Computed values

At the r²SCAN level, I8 Mn2 Pb1 Rb1 (P-3) shows a Curie temperature of 155 K, a mean field temperature of 183 K, a Curie Weiss temperature of 183 K and a magnon bandwidth of 29 meV.
According to r²SCAN, Co2 Rh1 Ta1 (P4/mmm) has a Curie temperature of 390 K.
At the r²SCAN level, Ir1 Pd2 Pt1 (P4mm) shows a Curie temperature of 124 K, a mean field temperature of 159 K, a Curie Weiss temperature of 159 K, a magnon bandwidth of 154 meV, a spin wave stiffness of 367 meV Å² and an exchange stiffness of 2.4 pJ/m.
According to r²SCAN, In1 Pd1 Ti1 Zr1 (P4mm) has a Curie temperature of 131 K.
According to r²SCAN, rutile-type CrO2 has a Curie temperature of 743 K, a mean field temperature of 995 K, a Curie Weiss temperature of 995 K, a magnon bandwidth of 402 meV, a spin wave stiffness of 378 meV Å² and an exchange stiffness of 11 pJ/m. In the lab, it shows a Curie temperature of 399 K (rutile) and a spin stiffness of 112.3 meV Å² (assuming an isotropic stiffness, from the magnetisation by Bloch's law).
According to r²SCAN, Sb2 Si1 Y4 (I-42d) has a Curie temperature of 240 K, a mean field temperature of 336 K and a Curie Weiss temperature of 336 K.
At the r²SCAN level, S6 Y3 Zr1 (R-3) shows a Curie temperature of 34 K and a Curie Weiss temperature of 41 K.
According to r²SCAN+U, Br2 Ca1 Eu1 H2 O2 (P3m1) has a Curie temperature of 4.7 K, a mean field temperature of 9.6 K, a Curie Weiss temperature of 9.6 K and a magnon bandwidth of 1.1 meV.
At the r²SCAN level, tetragonal Cs2AgF4 shows a Curie temperature of 66 K. As measured, Cs2AgF4 (layered perovskite) has a Curie temperature of 13.95 K (magnetic susceptibility).
According to r²SCAN+rVV10, Cl6 Cs1 In1 Nb1 (C2/c) has a Curie temperature of 5.7 K, a mean field temperature of 9.0 K, a magnon bandwidth of 9.5 meV, a spin wave stiffness of 25 meV Å² and an exchange stiffness of 0.04 pJ/m.
At the r²SCAN level, Hf6 Mn1 Si2 (P-62m) shows a Curie temperature of 310 K, a spin wave stiffness of 489 meV Å² and an exchange stiffness of 2.9 pJ/m.
According to r²SCAN, Cu1 Fe1 Hf1 Zr1 (F-43m) has a Curie temperature of 423 K.